Relaxed structures from a DFT study of interstitial Ti in MgAl2O4 (Fd-3m)

They can include metastable forms and reference structures, such as a clean host or a free molecule. Learned potentials proposed many of the starting structures, and made any amorphous part.

A periodic cell (Al24Mg12O48Ti, charge -2, atomic moments summing to 1.6 μB), relaxed in r2SCAN with forces of up to 0.16 eV/Å left:
85
Lattice="-8.0847 -4.0424 4.0424 -4.0424 4.0424 8.0847 -4.0424 8.0847 -4.0424" pbc="T T T"
Al -2.056 4.034 -1.988
Al -4.044 6.095 -2.011
O -5.944 6.186 -1.892
O -10.061 3.941 -0.068
O -4.151 6.213 -0.101
O -5.97 7.971 -0.093
Al -8.137 4.038 0.007
O -6.152 4.112 -0.046
Al -6.05 6.063 -0.004
Al -2.014 2.052 0.051
O -7.946 5.92 0.089
O -3.825 2.079 0.322
Mg -11.17 5.091 1.013
Mg -7.116 9.112 0.989
Mg -7.206 1.111 1.165
Al -9.931 7.928 1.765
O -7.914 4.106 1.867
O -6.122 5.905 1.877
Al -2.025 0.036 2.025
O -3.871 0.269 2.021
O -10.238 1.924 1.957
O -2.021 1.952 1.966
Al -6.001 4.018 1.996
Al -8.013 5.989 2.027
O -8.28 -0.186 2.091
Al -3.928 2.118 2.097
O -5.864 2.164 2.089
O -12.257 3.942 2.126
O -4.105 4.015 2.139
O -9.896 6.072 2.083
O -8.059 7.851 2.095
Mg -4.918 -1.163 2.758
Mg -5.087 7.1 3.036
Mg -9.074 3.132 3.113
O -9.934 7.949 3.837
O -8.25 -1.967 3.891
O -7.844 1.68 3.854
O -4.07 2.201 3.907
O -5.914 3.928 3.891
O -8.189 6.164 3.922
O -9.97 -0.081 3.963
Al -7.992 -0.114 3.992
O -6.027 -0.044 3.958
Al -5.966 1.95 3.982
Al -12.193 4.109 4.036
Al -4.07 4.086 4.043
Al -10.157 6.088 3.969
Al -8.058 8.06 3.997
O -12.132 6.005 4.115
O -10.362 4.273 4.158
O -6.201 8.214 4.177
O -7.991 9.997 4.162
Mg -11.092 1.077 5.054
Mg -7.215 4.908 5.079
Al -8.255 2.539 5.491
Mg -10.525 8.418 5.722
O -7.746 -0.179 5.836
O -5.787 1.66 5.804
O -4.028 4.13 5.948
O -10.439 6.292 5.861
O -12.125 4.271 5.967
Al -12.282 6.142 6.023
O -8.085 8.193 5.953
O -10.142 2.337 6.215
Al -10.25 4.22 6.154
O -14.138 6.213 6.183
O -6.066 6.171 6.191
O -12.367 8.029 6.211
O -8.568 4.809 6.52
Mg -8.956 6.757 7.046
Mg -9.076 -0.863 7.062
Mg -5.152 3.001 7.061
Ti -7.381 1.394 7.45
O -12.316 6.198 7.985
O -10.244 4.048 8.073
Al -14.199 6.093 8.112
O -10.268 0.195 8.201
O -12.115 1.925 8.206
Al -10.227 2.151 8.155
Al -8.179 4.2 8.198
O -6.209 4.2 8.223
O -8.47 2.426 8.593
Al -10.208 0.049 10.122
O -10.415 1.888 10.072
Al -12.259 1.983 10.093

A periodic cell (Al24Mg12O48Ti, charge -3, atomic moments summing to 2 μB), relaxed in r2SCAN with forces of up to 0.30 eV/Å left:
85
Lattice="-8.0847 -4.0424 4.0424 -4.0424 4.0424 8.0847 -4.0424 8.0847 -4.0424" pbc="T T T"
Al -4.047 6.074 -2.007
O -5.948 6.167 -1.895
O -4.154 6.216 -0.103
O -5.97 7.965 -0.101
Al -2.014 2.036 0.033
O -10.074 3.941 -0.037
Al -8.131 4.033 0.041
O -6.143 4.114 0.006
Al -6.035 6.047 0.002
O -7.928 5.91 0.109
O -3.824 2.081 0.306
Mg -11.17 5.114 1.034
Mg -7.095 9.111 0.993
Mg -7.228 1.17 1.291
Al -9.883 7.905 1.74
O -10.248 1.898 1.93
O -7.903 4.093 1.9
O -6.102 5.907 1.894
Al -2.021 0.034 2.016
O -3.856 0.271 2.023
O -2.002 1.96 1.957
Al -5.961 4.025 1.998
O -8.297 -0.229 2.07
Al -3.893 2.144 2.089
O -5.782 2.193 2.074
O -12.255 3.935 2.122
O -4.058 4.045 2.141
O -9.856 6.049 2.09
Al -7.985 5.97 2.057
O -8.023 7.834 2.095
Mg -4.883 -1.174 2.761
Mg -5.031 7.09 3.039
Mg -9.143 3.093 3.095
O -7.716 1.66 3.664
O -9.907 7.952 3.788
O -8.246 -1.993 3.876
O -9.971 -0.137 3.926
O -5.964 -0.063 3.946
O -4.035 2.21 3.907
O -5.909 3.912 3.902
O -8.173 6.139 3.946
Al -7.972 -0.124 3.953
Al -5.93 1.951 3.973
Al -12.196 4.126 4.039
Al -4.054 4.093 4.048
Al -10.155 6.105 3.975
Al -8.042 8.04 3.998
O -12.158 6.025 4.105
O -10.376 4.318 4.18
O -6.191 8.198 4.163
O -7.993 9.98 4.161
Mg -10.991 1.138 5.042
Mg -7.248 4.809 5.12
Al -8.497 2.335 5.367
Mg -10.655 8.478 5.58
O -7.676 -0.262 5.775
O -5.761 1.65 5.792
O -10.463 6.371 5.846
O -8.063 8.181 5.946
O -4.018 4.115 5.969
O -12.16 4.336 5.975
Al -12.295 6.178 6.022
Al -6.108 8.034 6.084
Al -10.298 4.238 6.213
O -6.082 6.118 6.184
O -14.145 6.226 6.199
O -12.398 8.05 6.265
O -10.403 2.436 6.393
O -8.621 4.82 6.516
Mg -9.06 -0.799 7.045
Mg -5.138 2.992 7.067
Mg -8.991 6.8 7.053
Ti -7.37 1.421 7.31
O -12.313 6.204 8.012
Al -14.196 6.087 8.116
O -10.27 0.204 8.233
Al -10.249 2.186 8.203
O -10.236 4.133 8.182
Al -8.239 4.248 8.216
O -6.216 4.192 8.218
O -12.15 1.908 8.267
O -8.458 2.458 8.501
Al -10.218 0.056 10.144
O -10.402 1.898 10.088
Al -12.277 1.956 10.104

A periodic cell (Al24Mg12O48Ti, charge +3, atomic moments summing to 0.9 μB), relaxed in r2SCAN with forces of up to 0.14 eV/Å left:
85
Lattice="-8.0847 -4.0424 4.0424 -4.0424 4.0424 8.0847 -4.0424 8.0847 -4.0424" pbc="T T T"
Al -4.138 6.067 -2.011
O -6.032 6.208 -1.907
O -10.03 3.994 -0.053
O -4.207 6.195 -0.103
O -6.033 8.001 -0.115
Al -2.047 2.083 -0.025
Al -8.059 4.02 -0.02
Al -6.086 6.106 -0.012
O -3.929 2.005 0.05
O -6.227 4.201 0.114
O -8.164 5.973 0.111
Mg -7.057 1.047 0.981
Mg -7.106 9.135 1.025
O -3.855 0.263 1.793
O -2.106 2.005 1.861
O -10.215 2.076 1.934
Mg -10.456 4.171 1.92
O -8.091 4.174 1.92
O -6.223 5.98 1.891
Al -10.109 0.06 2.029
Al -1.994 0.091 1.962
Al -4.01 2.121 1.966
Al -6.059 4.075 2.02
O -8.185 -0.041 2.133
O -5.952 2.169 2.134
O -4.161 3.997 2.116
O -10.022 6.138 2.102
Al -8.054 6.106 2.078
O -12.298 3.936 2.157
O -8.207 7.984 2.151
Mg -4.836 -0.809 2.841
Mg -5.07 7.102 3.017
Mg -8.906 2.925 3.199
O -8.179 -1.845 3.905
O -9.973 -0.03 3.921
O -4.129 2.176 3.903
O -5.949 3.997 3.92
O -8.224 6.197 3.943
O -10.011 7.98 3.944
Al -4.024 4.098 4.01
O -10.227 4.166 4.018
Al -8.116 0.086 4.051
Al -5.984 2.099 4.054
Al -12.223 4.06 4.074
Al -10.128 6.108 4.098
Al -8.092 8.114 4.065
Ti -6.358 -2.123 4.167
O -6.121 -0.025 4.166
O -7.823 1.881 4.208
O -12.033 5.966 4.165
O -6.173 8.228 4.177
O -7.979 10.02 4.169
Mg -11.13 1.059 5.038
Mg -11.144 9.112 5.039
Mg -7.061 5.11 5.063
O -12.017 4.161 5.938
O -3.91 4.223 5.915
O -7.924 0.145 5.96
O -6.092 1.938 5.953
Al -10.104 4.06 6.05
O -10.226 5.954 5.954
O -7.97 8.249 5.969
Al -6.044 0.082 6.122
Al -8.027 2.054 6.095
O -9.956 2.169 6.117
O -8.19 3.96 6.124
Al -12.141 6.073 6.063
O -14.067 6.212 6.187
O -5.939 6.243 6.159
O -12.265 7.995 6.182
Mg -9.062 -0.985 7.049
Mg -4.998 3.109 7.083
Mg -9.127 7.131 7.056
Al -10.077 2.07 8.012
O -8.183 2.187 7.976
O -9.975 3.959 7.961
Al -8.054 4.127 8.014
O -12.271 6.198 7.973
O -6.15 4.235 8.133
Al -14.17 6.045 8.065
O -10.182 0.182 8.172
O -11.97 1.98 8.166
Al -10.106 -0.007 10.027
Al -12.18 2.092 10
O -10.2 1.949 10.132

A periodic cell (Al24Mg12O48Ti, charge +2, atomic moments summing to 1.8 μB), relaxed in r2SCAN with forces of up to 0.21 eV/Å left:
85
Lattice="-8.0847 -4.0424 4.0424 -4.0424 4.0424 8.0847 -4.0424 8.0847 -4.0424" pbc="T T T"
Al -4.109 6.095 -2.025
O -6.02 6.196 -1.901
O -10.034 4.009 -0.133
Al -8.108 4.089 -0.053
O -4.178 6.216 -0.123
O -6.023 7.984 -0.128
Al -2.055 2.017 -0.029
Al -6.06 6.075 0.028
O -3.944 1.911 0.079
O -6.186 4.171 0.135
O -7.944 5.911 0.211
Mg -11.173 5.076 1.009
Mg -7.092 9.125 1.005
Mg -6.242 0.172 1.645
Ti -7.983 1.908 1.75
O -4.089 0.107 1.879
O -10.186 1.947 1.902
O -2.16 1.897 1.888
Al -2.059 0 2.005
Al -4.02 2.062 1.988
O -7.992 4.073 1.95
Al -6.028 4.099 2.019
O -6.183 5.968 1.959
O -8.217 -0.124 2.093
O -5.934 2.128 2.108
O -4.146 3.946 2.109
O -12.279 3.951 2.131
Al -8.096 6.087 2.065
O -10.023 6.197 2.11
O -8.232 8.002 2.105
Mg -5.064 7.14 3.063
Mg -4.928 -1.134 3.173
Mg -9.306 3.199 3.204
O -8.235 -1.91 3.896
O -10.027 -0.105 3.895
O -4.15 2.15 3.902
O -5.952 3.941 3.913
O -8.248 6.203 3.926
O -10.033 8.022 3.897
Al -8.138 -0.037 4.045
O -6.194 0.117 4.008
O -7.996 1.92 4.016
Al -6.026 2.056 4.046
Al -4.044 4.064 4.018
Al -10.181 6.144 4.05
Al -8.135 8.122 4.03
Al -12.216 4.11 4.05
O -12.096 6.028 4.137
O -6.238 8.241 4.147
O -10.346 4.281 4.199
O -8.025 10.043 4.157
Mg -11.155 1.025 5.007
Mg -7.096 5.079 4.999
Mg -11.146 9.133 5.013
O -7.992 0.132 5.887
O -6.202 1.918 5.888
O -12.097 4.211 5.945
O -3.939 4.185 5.933
O -10.281 6.027 5.946
Al -6.086 0.014 6.041
Al -8.117 2.047 6.01
Al -12.178 6.112 6.034
Al -6.157 8.064 6.039
O -8.025 8.237 5.956
O -10.017 2.155 6.082
O -8.223 3.947 6.084
Al -10.185 4.117 6.066
O -14.095 6.238 6.143
O -5.989 6.18 6.139
O -12.283 8.062 6.154
Mg -9.14 -0.97 7.031
Mg -5.086 3.052 7.034
Mg -9.146 7.079 7.086
O -8.208 2.139 7.898
O -9.989 3.922 7.894
O -12.319 6.246 7.895
Al -10.12 2.019 7.977
Al -8.081 4.046 7.979
Al -14.245 6.124 8.012
O -10.225 0.16 8.178
O -12.029 1.923 8.169
O -6.214 4.144 8.18
O -10.228 2.074 9.965
Al -10.128 0.049 10.081
Al -12.185 2.001 10.069

A periodic cell (Al24Mg12O48Ti, charge -2, atomic moments summing to 1.6 μB), relaxed in r2SCAN with forces of up to 0.31 eV/Å left:
85
Lattice="-8.0847 -4.0424 4.0424 -4.0424 4.0424 8.0847 -4.0424 8.0847 -4.0424" pbc="T T T"
O -6.294 6.431 -1.72
Al -3.502 5.605 -1.596
O -9.941 3.885 -0.112
Al -8.062 4.046 0.031
O -3.926 1.968 0.117
Al -1.973 2.03 0.081
Al -6.162 6.188 0.139
O -6.153 8.179 0.108
O -6.173 4.22 0.159
O -8.059 5.912 0.188
O -4.471 6.498 0.698
Mg -7.063 1.015 1.01
Mg -11.131 4.92 1.076
Mg -7.22 9.283 1.305
O -9.816 1.624 1.711
O -8.058 4.061 1.948
O -4.043 0.251 1.953
O -2.224 2.033 1.963
Al -4.095 2.122 2.023
Al -8.212 5.978 2.023
Al -10.103 8.074 2.046
O -8.024 -0.259 2.122
Al -6.135 4.069 2.067
O -6.382 5.874 2.083
O -10.091 6.15 2.146
O -8.265 7.848 2.052
O -5.993 2.188 2.164
O -4.198 3.995 2.16
Al -2.183 0.183 2.328
O -12.468 4.272 2.339
Mg -4.887 6.941 2.724
Mg -4.994 -1.009 3.069
Mg -9.201 2.919 3.068
O -7.679 9.749 3.564
O -9.857 -0.226 3.901
O -8.287 6.135 3.856
O -9.958 8.002 3.941
Al -7.959 7.984 3.929
O -8.1 -1.981 3.966
Al -6.071 2.009 4.049
O -4.174 2.183 3.956
Al -3.968 4.068 4.02
O -5.97 7.983 3.988
Al -8.026 -0.061 4.059
O -5.951 3.939 4.089
Al -10.113 6.095 4.053
O -6.155 0.109 4.156
O -7.965 1.877 4.155
Al -12.211 4.147 4.187
O -10.212 4.19 4.19
O -11.949 6.05 4.237
Ti -8.755 10.774 4.733
Mg -11.135 1.083 4.959
Mg -7.147 5.229 4.974
Mg -11.035 9.183 5.089
O -7.659 7.798 5.774
O -6.178 1.908 5.946
O -3.813 4.125 5.922
O -7.956 0.105 5.972
O -10.059 6.041 5.966
Al -8.077 2.004 6.063
Al -10.044 4.112 6.077
O -11.872 4.352 6.095
O -13.83 6.229 6.107
Al -11.965 6.174 6.095
Al -14.036 8.07 6.062
O -9.942 2.173 6.169
O -8.051 3.962 6.188
O -5.783 5.922 6.192
O -12.136 8.054 6.197
Mg -5.624 3.691 6.44
Mg -9.041 -1.045 7.093
Mg -8.994 7.23 7.096
O -12.09 6.229 7.947
O -8.159 2.167 7.978
O -9.933 3.961 7.983
Al -13.98 5.949 7.974
Al -10.046 2.026 8.068
Al -8.088 4.096 8.146
O -10.139 0.122 8.17
O -11.93 1.907 8.172
O -6.215 4.216 8.281
Al -13.897 3.806 9.921
O -10.101 1.888 9.993
Al -11.954 1.943 10.139

A periodic cell (Al52Mg26O104Ti, charge +4), relaxed in r2SCAN with forces of up to 0.12 eV/Å left:
183
Lattice="12.1271 4.0424 0 4.0424 0 12.1271 0 -12.1271 4.0424" pbc="T T T"
Mg 9.086 1.046 1.021
O 10.029 -2.168 1.894
O 1.915 -2.105 1.911
O 4.141 0.111 1.913
O 12.241 0.127 1.914
Al 2.02 -4.036 2.025
Al 8.098 -2.009 2.049
Al 6.082 -0.005 2.027
Al 12.145 2.02 2.006
O 3.923 -4.152 2.146
O 6.196 -1.919 2.143
O 8.002 -0.111 2.14
O 10.25 2.17 2.123
Mg 7.051 -5.038 3.044
Mg 3.037 -1.013 3.049
Mg 11.113 -0.997 3.009
O 6.147 -8.196 3.932
O 3.915 -5.962 3.941
O 2.109 -4.157 3.937
O 10.241 -4.164 3.932
O 7.999 -1.917 3.948
O 6.187 -0.109 3.933
O 12.04 2.157 3.907
Al 8.049 -8.084 4.038
Al 10.028 -6.083 4.018
Al 2.03 -6.048 4.023
Al 12.121 -4.03 3.959
Al 8.097 0 4.048
Al 10.105 2.028 4.038
O 9.971 -7.98 4.14
O 8.16 -6.171 4.141
O 12.028 -5.952 4.089
Al 4.031 -4.037 4.055
Al 6.068 -2.022 4.054
O 4.137 -10.225 4.163
O 1.867 -7.989 4.17
O 5.939 -3.93 4.162
O 12.206 -2.165 4.154
O 4.145 -2.123 4.163
O 10.024 0.123 4.151
O 1.886 0.157 4.162
O 8.208 1.917 4.15
Mg 1.204 -11.254 4.91
Mg 5.072 1.013 5.037
Mg 5.056 -7.065 5.05
Mg 9.109 -3.053 5.076
Mg 13.151 1.031 5.051
O 1.871 -6.183 5.946
O 9.928 -6.194 5.925
O 10.02 1.929 5.947
O 5.943 -10.215 5.963
Al 4.063 -10.125 6.045
Al 2.066 -8.051 6.023
Al 10.028 -8.102 6.048
O 8.156 -7.984 5.954
O 4.124 -3.933 5.962
O 5.939 -2.133 5.96
Al 12.117 -1.923 5.984
Al 10.106 0.04 6.05
O 8.213 0.124 5.962
Al 8.061 -6.062 6.066
Al 6.031 -4.045 6.062
O 12.206 -3.967 6.12
Al 4.036 -2.017 6.06
Al 2.041 0.005 6.082
O 2.023 -9.975 6.175
O 3.898 -8.19 6.195
O 12.03 -8.01 6.183
O 6.157 -5.96 6.186
Mg 11.742 -5.905 6.248
O 7.96 -4.153 6.184
O 2.117 -1.874 6.171
O 10.232 -1.887 6.182
O 3.927 -0.069 6.174
O 12.036 -0.098 6.198
Mg 7.076 -1.016 7.045
Mg 7.065 -9.104 7.088
Mg 3.005 -5.056 7.091
O 3.898 -9.966 7.965
O 1.965 -8.167 8
O 10.235 -8.179 7.971
O 7.959 -5.947 7.984
O 6.144 -4.16 7.981
O 12.017 -2.03 7.968
O 3.92 -1.894 7.969
O 10.251 -0.097 7.979
Al 2.055 -10.13 8.082
Al 4.093 -8.07 8.073
Al 12.117 -8.13 8.1
Al 6.05 -6.062 8.084
Al 8.014 -4.064 8.058
Ti 11.98 -3.884 8.078
Al 10.014 -1.915 8.075
Al 4.075 -0.031 8.107
Al 12.148 0.075 8.103
Al 14.145 2.049 8.089
O 5.933 -7.989 8.226
O 4.134 -6.188 8.202
O 12.22 -5.995 8.164
O 10.137 -3.932 8.179
O 8.203 -2.171 8.161
O 5.992 0.085 8.204
O 14.024 0.13 8.189
O 12.237 1.949 8.19
Mg 9.108 -7.048 9.082
Mg 5.041 -3.011 9.08
Mg 9.109 1.038 9.094
O 8.206 -3.961 9.949
Mg 13.994 -3.651 9.923
O 3.977 -7.98 9.992
O 12.238 -7.923 9.974
O 5.921 -6.197 10.006
O 14.025 -6.05 9.988
O 12.059 -4.112 10.039
O 10.001 -2.15 9.966
O 4.19 0.08 10.044
O 12.228 0.125 9.981
O 14.027 1.928 9.988
Al 8.095 -10.088 10.099
Al 6.084 -8.088 10.124
Al 12.102 -6.093 10.143
Al 4.062 -5.981 10.124
Al 8.086 -2.033 10.099
Al 6.117 -0.041 10.081
Al 14.14 0.029 10.107
Al 12.119 2.047 10.114
O 6.161 -9.983 10.221
O 7.982 -8.176 10.211
O 10.236 -5.91 10.218
O 3.941 -4.109 10.225
Al 10.029 -4.03 10.173
O 6.211 -1.95 10.191
O 14.28 -1.837 10.249
O 8.03 -0.143 10.182
O 10.211 2.146 10.216
Mg 11.113 -9.071 11.118
Mg 7.054 -5.055 11.107
Mg 11.139 -1.021 11.105
Mg 15.144 3.016 11.124
Mg 3.172 -9.278 11.256
O 7.991 -9.981 12.01
O 6.16 -8.204 12.013
O 14.265 -8.143 12.014
O 3.941 -5.927 12.031
O 12.039 -5.899 11.998
O 10.256 -4.118 12.007
O 8.023 -1.958 11.993
O 6.28 -0.196 11.95
O 14.264 -0.061 12.039
O 12.006 2.142 12.019
Al 8.092 -8.066 12.12
Al 10.094 -6.059 12.145
Al 4.05 -4.011 12.134
O 14.039 -3.937 12.079
Al 6.103 -2.06 12.111
Al 8.147 -0.037 12.103
Al 10.108 2.023 12.123
Al 6.115 -10.127 12.151
O 10.007 -7.944 12.228
O 8.197 -6.146 12.225
Al 12.119 -4.021 12.215
O 5.96 -3.931 12.242
O 4.178 -2.096 12.25
O 12.254 -2.144 12.249
Al 14.166 -1.936 12.156
O 10.017 0.104 12.243
O 4.239 -10.29 12.322
Mg 5.066 -7.061 13.127
Mg 13.125 -7.069 13.158
Mg 9.1 -3.034 13.175
O 8.192 -7.955 14.023
O 9.994 -6.147 14.029
O 5.988 -10.245 14.091
Al 8.079 -6.052 14.147
O 12.282 -3.954 14.05
Al 4.088 -10.162 14.185
O 3.952 -8.238 14.24
Al 10.098 -8.073 14.15
Al 14.17 -4.053 14.156
O 12 -8.174 14.26
O 6.161 -5.956 14.268
O 14.299 -5.962 14.264
Mg 7.103 -9.075 15.155

A periodic cell (Al52Mg26O104Ti, charge +2, atomic moments summing to 1.7 μB), relaxed in r2SCAN:
183
Lattice="12.1271 4.0424 0 4.0424 0 12.1271 0 -12.1271 4.0424" pbc="T T T"
Mg 9.102 1.021 1.017
O 1.918 -2.105 1.896
O 9.982 -2.121 1.903
O 4.109 0.119 1.925
O 12.253 0.124 1.908
Al 2.031 -4.037 2.023
Al 8.078 -2.007 2.032
Al 12.144 2.025 2.003
O 3.933 -4.153 2.14
O 6.178 -1.898 2.119
O 7.965 -0.11 2.115
Al 6.036 0.023 2.063
O 10.244 2.149 2.11
Mg 7.055 -5.041 3.029
Mg 11.115 -0.991 3.009
Mg 3.033 -1.025 3.053
O 6.152 -8.199 3.929
O 3.929 -5.959 3.934
O 10.215 -4.157 3.917
O 2.129 -4.148 3.928
O 7.981 -1.91 3.936
O 6.171 -0.111 3.941
O 12.034 2.147 3.899
Al 8.057 -8.097 4.036
Al 2.03 -6.051 4.024
Al 10.038 -6.081 4.008
Al 12.12 -4.016 4.008
Al 8.087 0 4.041
Al 10.105 2.027 4.031
Al 6.029 -10.074 4.068
O 1.897 -7.971 4.142
O 9.967 -7.995 4.127
O 8.16 -6.184 4.129
O 12.004 -5.957 4.064
Al 4.045 -4.046 4.055
O 12.226 -2.127 4.131
Al 6.066 -2.026 4.054
O 10.004 0.122 4.136
O 8.201 1.91 4.137
O 4.106 -10.206 4.165
O 5.951 -3.928 4.158
O 4.154 -2.136 4.163
O 1.898 0.099 4.161
Mg 1.145 -11.241 4.922
Mg 13.149 1.025 5.036
Mg 5.052 -7.069 5.059
Mg 9.11 -3.046 5.064
Mg 5.049 1.009 5.061
O 8.159 -7.997 5.938
O 1.895 -6.167 5.934
O 9.93 -6.213 5.908
O 8.2 0.114 5.948
O 10.004 1.915 5.94
O 5.925 -10.198 5.978
Al 2.071 -8.063 6.025
Al 10.041 -8.112 6.044
O 4.145 -3.939 5.966
O 12.233 -3.927 5.958
O 5.953 -2.134 5.963
Al 12.126 -1.965 6.004
Al 10.099 0.018 6.045
Al 4.028 -10.108 6.066
Al 8.068 -6.063 6.063
Al 6.063 -4.044 6.073
Al 4.044 -2.031 6.074
Al 2.027 -0.019 6.08
O 2.033 -10.014 6.157
O 3.917 -8.204 6.169
O 12.007 -8.05 6.166
O 6.17 -5.954 6.174
O 7.977 -4.153 6.171
O 2.122 -1.916 6.186
O 10.228 -1.891 6.16
O 3.926 -0.115 6.178
O 12.026 -0.091 6.164
Mg 11.712 -5.819 6.309
Mg 7.054 -9.091 7.092
Mg 3.012 -5.067 7.09
Mg 7.077 -1.009 7.065
O 2.093 -8.23 7.94
O 3.916 -10.004 7.969
O 10.219 -8.199 7.961
O 7.976 -5.957 7.972
O 6.193 -4.155 7.976
O 3.925 -1.91 7.988
O 12.013 -1.917 7.967
O 10.228 -0.099 7.964
Al 2.069 -10.146 8.111
Al 4.013 -8.067 8.102
Al 12.121 -8.115 8.111
Al 6.063 -6.064 8.084
Al 8.112 -4.06 8.067
Ti 12.125 -4.043 8.084
Al 10.056 -1.982 8.058
Al 4.039 -0.001 8.085
Al 12.132 0.03 8.057
Al 14.149 2.015 8.095
O 5.933 -7.973 8.193
O 4.15 -6.171 8.197
O 12.239 -6.169 8.202
O 10.032 -3.897 8.229
O 8.209 -2.124 8.2
O 5.955 0.111 8.185
O 14.034 0.113 8.207
O 12.22 1.895 8.227
Mg 9.113 -7.061 9.078
Mg 5.072 -3.037 9.077
Mg 9.093 1.025 9.073
Mg 12.542 -2.268 9.859
O 4.148 -7.974 9.997
O 12.228 -7.995 10.004
O 5.956 -6.174 9.995
O 14.025 -6.195 10.009
O 8.208 -3.924 10
O 10.092 -2.114 10.012
O 12.246 -0.035 10.002
O 4.161 0.109 10.011
O 14.009 1.893 10.015
Al 8.082 -10.096 10.094
Al 6.062 -8.083 10.096
Al 4.058 -6.065 10.105
Al 10.054 -4.065 10.144
Al 8.098 -2.02 10.103
Al 6.09 -0.023 10.063
Al 14.212 0.026 10.124
Al 12.11 2.016 10.123
O 6.173 -9.994 10.206
O 7.981 -8.189 10.203
Al 12.127 -6.12 10.165
O 10.23 -5.961 10.235
O 12.019 -4.159 10.21
O 3.967 -4.131 10.23
O 6.201 -1.929 10.19
O 8.017 -0.119 10.201
O 10.208 2.104 10.23
O 14.323 -1.872 10.26
Mg 3.016 -9.082 11.105
Mg 11.105 -9.111 11.132
Mg 7.074 -5.059 11.109
Mg 15.152 3.02 11.109
Mg 10.981 -0.887 11.246
O 6.234 -0.175 11.945
O 7.973 -9.992 12.005
O 6.175 -8.2 12.01
O 14.249 -8.208 12.032
O 12.027 -5.958 12.038
O 3.966 -5.944 12.04
O 10.229 -4.157 12.027
O 8.02 -1.921 12.004
O 14.286 -0.09 12.041
O 11.992 2.102 12.018
Al 6.06 -10.101 12.114
Al 8.081 -8.082 12.114
Al 10.096 -6.077 12.145
Al 4.069 -4.031 12.133
Al 6.097 -2.054 12.1
O 12.249 -2.129 12.105
Al 8.084 0 12.126
O 4.145 -10.218 12.233
O 9.996 -7.98 12.24
O 8.196 -6.169 12.235
Al 12.132 -4.069 12.161
O 5.974 -3.93 12.24
O 4.178 -2.103 12.235
Al 14.215 -2.004 12.16
O 14.038 -3.929 12.251
O 9.935 0.174 12.309
Mg 5.071 -7.087 13.14
Mg 13.138 -7.094 13.159
Mg 9.098 -3.046 13.155
O 8.192 -7.975 14.029
O 9.994 -6.176 14.039
O 12.227 -3.909 14.03
O 5.948 -10.23 14.05
Al 4.047 -10.121 14.137
Al 10.094 -8.091 14.146
Al 8.084 -6.064 14.148
Al 14.148 -4.043 14.148
O 3.941 -8.219 14.266
O 12 -8.21 14.26
O 6.174 -5.952 14.256
O 14.272 -5.964 14.266
Mg 7.07 -9.082 15.142
